Simulation summary

[HSE06 hybrid DFT] oxygen vacancy in amorphous In–Zn–O (In:Zn = 1:1), 162-atom supercell, sample 6 (remark: a learned potential made the glass; not checked against measurements): long-range migration barrier from the deepest site (charge +2) = 1.25 eV
[transition-state theory on rev-vdW-DF2//r2SCAN+rVV10] bare Mo(110), reaction MoO2Cl2 → MoO2Cl* + Cl* at a full inhibitor layer of 1-hexyne (bound by BuCCH → C6H9* + ½ H2; 5.9 per nm²), less one molecule per cell,, 1.54 nm² cell, gas at 10 Pa (remark: not checked against measurements; from a constrained structure, not a true saddle; the rate leaves out the wait in a deeper state, so may be far too fast; the top may be a constrained point on the way into the layer; with estimated vibrations): log10 of the rate constant of the reaction from the adsorbed state in s⁻¹ (400 °C) = 7.3
[r2SCAN+rVV10] OSG network (SiCOH) of composition Si22C22O33H66 with as many CH3 groups as silicon atoms, one H2 molecule, at one supercell's bottleneck, with a closest H–H contact of 2.20 Å and its centre 1.28 Å from the nearest atom of the empty host (remark: the glass is a bond-switching model): length of the hop over the barrier = 4.5 Å, largest net move of an atom of the glass in the hop over the barrier = 2.2 Å, barrier of that single hop from its shallower side (at coarser settings) = 0.09 eV, barrier of that single hop from its deeper side (at coarser settings) = 0.29 eV
[detailed balance with unit sticking on r2SCAN+rVV10//rev-vdW-DF2] CH2CHCCH* on Al-terminated Al3Ta(110) (remark: the same calculation in rev-vdW-DF2 missed its lab check on binding energies): log10 of the desorption rate constant in s⁻¹ (200 °C) = -4.0, log10 of the desorption rate constant in s⁻¹ (300 °C) = 0.1, log10 of the desorption rate constant in s⁻¹ (400 °C) = 2.9
[HSE06 on r2SCAN+rVV10 geometries] wurtzite AlN with 16.7% Zn and 16.7% Hf on the cation sublattice, (0001) film, in-plane biaxial strain -3%, a single quasi-random Al32Zn8Hf8N48 configuration (remark: this method missed its lab check): calculated band gap (counting any defect levels) = 2.91 eV
[transition-state theory on optB88-vdW//r2SCAN+rVV10] amorphous InGaZnO4 surface bearing 6.9 OH groups per nm², reaction HfCl4 → HfCl3* + Cl* at a full inhibitor layer of butanethiol (bound by BuSH + OH* → C4H9S* + H2O; 5.2 per nm²), 10 Pa gas pressure, 1.16 nm² cell (remark: not checked against measurements; a surface atom is drawn up, over an unknown barrier; from a constrained structure, not a true saddle; one patch of a glass that a learned potential made; the slab has a lower form; the top may be a constrained point on the way into the layer; with estimated vibrations): log10 of the rate constant of the reaction from the adsorbed state in s⁻¹ (250 °C) = 1.8
[transition-state theory on rev-vdW-DF2//r2SCAN+rVV10] hydroxylated monoclinic ZrO2 (-111) surface with a bridging OH density of 4.5 nm⁻², reaction Mo(CO)6 → Mo(CO)5* + CO, 10 Pa gas pressure, 1.33 nm² cell (remark: this method missed its lab check on sticking probabilities): log10 of the net rate per site in s⁻¹, ignoring competing reactions (150 °C) = -7.9, log10 of the net rate per site in s⁻¹, ignoring competing reactions (250 °C) = -6.5, log10 of the net rate per site in s⁻¹, ignoring competing reactions (350 °C) = -5.5, log10 of the net rate per site in s⁻¹, ignoring competing reactions (450 °C) = -4.8
[LAK ΔSCF on r2SCAN geometries] amorphous oxide with a metal composition of In:Ga:Zn = 2:1:2, Zn atom (neighbours O at 1.94, 1.95 and 2.08 Å; H at 1.70 Å; nearest metal Zn at 2.75 Å; 1.7 Å from the defect) at interstitial H (charge -1; as H on metal; nearest metals Zn at 1.7 Å, In at 1.8 Å, In at 2.4 Å, In at 3.1 Å and Zn at 3.6 Å) (remark: not checked against measurements; a learned potential made the glass; usually not the lowest form at this charge; without the cell's charged background, about 0.2 eV higher per unit of positive charge): core-level Zn 2p binding-energy shift (relative to its element's mean in the defect-free film) = 0.02 eV
[RPBE] Au2ScAl (Fm-3m) (remark: not checked against measurements; the phonons aren't converged; the lattice has imaginary phonons at 295 K in one or more functionals): electron-phonon coupling constant λ = 1.05, transport electron-phonon coupling constant λ_tr = 1.08, logarithmic average phonon energy ω_log = 5.13 meV [observed: electron–phonon coupling constant 0.77 (by McMillan's formula, inverted McMillan formula from Tc and the Debye temperature)]
[r2SCAN meta-GGA] L10 GaTi (remark: not checked against measurements): product ρλ of resistivity and mean free path (constant mean free path, along a) = 8.88 ×10⁻¹⁶ Ω m², product ρλ of resistivity and mean free path (constant mean free path, along c) = 12.6 ×10⁻¹⁶ Ω m², product ρλ of resistivity and mean free path (constant mean free path, averaged over directions) = 9.84 ×10⁻¹⁶ Ω m²
[transition-state theory on r2SCAN+rVV10] 2×1-reconstructed clean Si(001), reaction PH3(g) → PH2* + H* (dissociative adsorption) at neighbouring atoms of two dimers in one row (bare Ge and bare Ge), 2.36 nm² surface cell (remark: this method missed its lab check on barriers; a higher saddle may lie on the way; the path was followed in a higher electronic state): log10 of the rate of crossing the barrier in s⁻¹ (from the gas at 1 Torr, per free site, 400 °C) = 3.9, log10 of the rate of crossing the barrier in s⁻¹ (from the gas at 1 Torr, per free site, 600 °C) = 3.6, log10 of the rate of crossing the barrier in s⁻¹ (from the gas at 1 Torr, per free site, 800 °C) = 3.4, log10 of the rate of crossing the barrier in s⁻¹ (from the gas at 1 Torr, per free site, 1000 °C) = 3.4
[PBE0-D3(BJ)//ωB97X-D3(BJ)] gas-phase dissociative electron attachment e⁻ + OsMe3 → OsMe2 + CH3⁻ (remark: not checked against measurements): thermochemical threshold energy at 0 K = 2.76 eV
[r2SCAN meta-GGA] β-Si3N4, carbon at the silicon position paired with phosphorus at the silicon position, in the q = -1 charge state: Bader charge of N (one atom 5.5 Å from the defect's centre) = -2.29 e
[one-shot HSE06 on r2SCAN+rVV10 orbitals and geometries] free-standing (001) slab of polar orthorhombic (Pca21) HfO2 with 6 cation layers, polar axis: c, supercell: 1×2, negative-to-positive face transfer: 1 O²⁻ per 52 Å² (remark: not checked against measurements; the k-mesh can miss a band edge): ionisation energy (polarization's positive face) = 8.33 eV, ionisation energy (polarization's negative face) = 8.85 eV, electron affinity (polarization's positive face) = 2.96 eV, electron affinity (polarization's negative face) = 3.48 eV, calculated band gap (counting any surface states) = 5.37 eV
[B3LYP-D4/C-PCM] first transition state in the aqueous cleavage of the In-N bond of [In(OH)3-NH2]⁻ (a cluster model of InN in an alkali) by H3PO4, 3 further explicit waters, etchant at 1 mol/L, a path on which the metal first binds the new group; at this point: In-O forms: In-N distance (bond to the leaving group) = 2.232 Å, magnitude of the imaginary frequency = 75 cm-1, In-O distance (forming bond) = 3.106 Å, angle between the forming bond and the bond to the leaving group = 63 degrees
[r2SCAN+rVV10] bare Ru(0001) surface, surface Ru atom (bonded to 9 Ru, and to 2 C and N of the adsorbate; 0.1 Å below the adsorbate-free surface's top heavy atom) beside intact adsorbed benzotriazole, surface coverage 0.99 nm⁻²: shortest bond length Ru-Ru = 2.52 Å, longest bond length Ru-Ru = 2.78 Å, shortest bond length Ru-C (to the adsorbate) = 2.19 Å, longest bond length Ru-C (to the adsorbate) = 2.35 Å, bond length Ru-N (to the adsorbate) = 2.55 Å
[DFT (PBEsol)] AlNi (Pm-3m), step running parallel to [010] on Al-terminated (100) terraces, single-height unreconstructed steps separated by 14.3 Å terraces on (501), edge termination ranked second in stability by PBEsol at the centre of the chemical potential window, lowest coordination number 6 on Al, surplus of 0.5 Al atoms per period with respect to bulk and terraces, evaluated at the Al site having 12 neighbours out to 2.98 Å: outward displacement from the bulk site (normal to the vicinal surface) = -0.16 Å, mean change in its bond lengths from the bulk = -2.0 %
[rev-vdW-DF2 on r2SCAN+rVV10 geometries] amorphous SiC:H with a hydrogen content of 42 at.% (simulation cell Si40C44H60), reaction Si-C + HF → Si-F + H-C of one molecule with one Si-C bond, reaction at Si having 1 Si–H and 3 Si–C bonds, cleaving a representative 1.95 Å bond to C that is 4-fold coordinated by Si at 108°, 109° and 110° to the cleaved bond (remark: the same calculation in r2SCAN+rVV10 missed its lab check on reaction energies; the glass is a bond-switching model): reaction energy (from the free gas and the empty glass, negative if favourable) = -0.58 eV
[HSE06 hybrid DFT] rutile SnO2 (P4_2/mnm), indium at the tin position (remark: a lower state may be missing; a charge may not be stable; the carriers may be the host's own; a further charge may be stable; not checked against measurements): highest stable charge = 1 e
[r2SCAN meta-GGA] Si, tin at a substitutional site paired with the hydrogen interstitial, charge +1, Cs symmetry, local vibrational mode: the 2nd highest of 2, a bend or wag of H across its bonds to Si and Sn (remark: less sure, as it changed much in a smaller cell): share of the mode's kinetic energy (on the defect's H) = 0.83, share of the mode's kinetic energy (on a Si 1.52 Å from the defect's H) = 0.12, share of the mode's kinetic energy (on a Sn 1.84 Å from the defect's H) = 0.02, angle of the motion from a ⟨111⟩ direction (for the defect's H) = 12 degrees
[r2SCAN+rVV10] GaN(0001)-(2×2)-Ga_ad, clean surface, reaction CH4(g) → CH3* + H* (dissociative adsorption; CH3 goes to the Ga rest atom and H to the Ga adatom) at an adatom and the nearest rest atom (bare Ga and bare Ga), 1.05 nm² surface cell (remark: not checked against measurements): adsorption energy before reaction (negative if bound) = -0.21 eV, reaction energy (from the separated reactants to the product) = -0.94 eV
[rev-vdW-DF2] Co2(CO)8 adsorbed on the clean Si-Co-Si-terminated CoSi2(111) surface, non-dissociative adsorption, θ = 0.91 nm⁻² (remark: at best metastable, as a reacted form is lower in r2SCAN+rVV10): shortest bond from adsorbate C to surface Co = 1.86 Å
[DFT-LDA] polar orthorhombic (Pca21) ZrO2 with Y on 6.25% of the cation sites and Nb on 6.25% of the cation sites, clamped to the polar phase's (001) plane at -2% biaxial strain, in its own lowest orientation, one quasi-random Zr28Y2Nb2O64 cell (remark: not checked against measurements): energy relative to the polar Pca21 film = -23.7 meV per formula unit
[r2SCAN+rVV10] pristine (100) surface of TiN, reaction HBpin → C6H12BO2* + H* (by C-H scission, with the H going to the surface's N; HBpin = pinacolborane), 1.16 nm² supercell (remark: not checked against measurements): reaction energy (from the separated reactants to the adsorbed products) = -0.54 eV
[scalar-relativistic MP2] single gas-phase pair of neutral Ni and Te atoms, most stable electronic state found, E = 0 for the dissociated atoms (remark: not checked against measurements): interaction energy (0.3 Å apart) = 8993.9 eV, interaction energy (0.5 Å apart) = 2160.1 eV, interaction energy (0.6 Å apart) = 1157.7 eV, interaction energy (0.9 Å apart) = 256.1 eV, interaction energy (1 Å apart) = 155.9 eV, interaction energy (1.1 Å apart) = 94.88 eV
[PBEsol (partly with r2SCAN force constants) + T-matrix and Boltzmann transport] 3C-SiC (F-43m), Pd on C's site, charge +2, no free-carrier scattering, 1e20 defects/cm³ (remark: the same calculation in r2SCAN missed its lab check on dopants that give free carriers; from a small supercell, whose images affect the defect strongly): mean phonon-defect scattering rate from the mass change alone (2 THz) = 1.1 ns⁻¹, mean phonon-defect scattering rate from the mass change alone (3 THz) = 9.1 ns⁻¹, mean phonon-defect scattering rate from the mass change alone (4 THz) = 69 ns⁻¹, mean phonon-defect scattering rate from the mass change alone (6 THz) = 260 ns⁻¹, mean phonon-defect scattering rate from the mass change alone (8 THz) = 79 ns⁻¹, mean phonon-defect scattering rate from the mass change alone (12 THz) = 83 ns⁻¹
[DFT-LDA] polar orthorhombic (Pca21) ZrO2 with Y on 3.12% of the cation sites, Ga on 3.12% of the cation sites and compensating vacancies on 1.56% of the O sites, stress-free, one quasi-random Zr30YGaO63 cell (remark: not checked against measurements): Hill bulk modulus = 221 GPa, Hill shear modulus = 96 GPa
[a collision-limit estimate on PBE0-D3(BJ)] gas-phase reaction [Ti(OEt)4]2 → 2 Ti(OEt)4 (remark: not checked against measurements): log10 of an upper bound on the high-pressure rate constant in s⁻¹ (200 °C) = 11.4
[rev-vdW-DF2 on r2SCAN+rVV10 geometries] silicon-rich hydrogenated amorphous silicon nitride (SiN:H) with 13% H (modelled as Si52N56H16), reaction Si-N + HF → Si-F + H-N of one molecule with one Si-N bond, at one 1.78 Å bond picked for a low transition state, with the attacked Si bonded to 3 N and 1 Si, and the leaving N to 3 Si at angles of 103° and 113° to the bond (remark: the same calculation in r2SCAN+rVV10 missed its lab check on reaction energies; the glass is a bond-switching model; the attacked bond doesn't fully break): reaction energy (from the free gas and the empty glass, negative if favourable) = -1.30 eV
[r2SCAN+rVV10] otherwise unpassivated Ge(001)-(2×1), reaction SiH2* → SiH* + H* (decomposition of an adsorbed fragment; the group's H moves to a surface Ge atom that is two bonds from its site) bridging the two atoms of one dimer (Ge and Sn), 2.56 nm² surface cell (remark: not checked against measurements; the surface rearranged as it relaxed): reaction energy = 0.44 eV
[ωB97M-V//r2SCAN+rVV10] Si2H6 adsorbate on the (101) surface of α-cristobalite SiO2 with a single silanol coverage of 4.9 per nm², non-dissociative adsorption, θ = 0.61 nm⁻² (remark: the same calculation in r2SCAN+rVV10 missed its lab check): adsorption energy (negative if bound) = -0.39 eV
[LAK on r2SCAN geometries] amorphous oxide with a metal composition of In:Ga:Zn = 1:1:4, O atom (neighbours Zn at 1.98 Å (which has 4 O), Zn at 2.00 Å (4 O), Zn at 2.01 Å (3 O), Zn at 2.09 Å (4 O); 2.47 Å from the defect) at an O vacancy (charge +1; the missing O was bonded to 3 Zn; nearest metals Zn at 1.9 Å, Zn at 1.9 Å, Zn at 2.5 Å, Zn at 3.0 Å and Zn at 3.0 Å) (remark: not checked against measurements; a learned potential made the glass; it may ionize in a larger cell; this form is never the stable one in HSE06): isotropic ¹⁷O hyperfine coupling = -76.7 MHz, principal ¹⁷O hyperfine value (smallest in size) = -71.3 MHz, principal ¹⁷O hyperfine value (middle in size) = -71.4 MHz, principal ¹⁷O hyperfine value (largest in size) = -87.4 MHz